hcp Sc in P63/mmc, -4.5% uniaxial strain along [0001] by PET-OMAD-S (machine-learned potential) (remark: without LO-TO splitting) → ω$_{max}$(Γ) 223 cm-1 [measured: unstrained Sc (P63/mmc): highest zone-centre phonon 230.5 cm⁻¹ (inelastic neutron scattering)]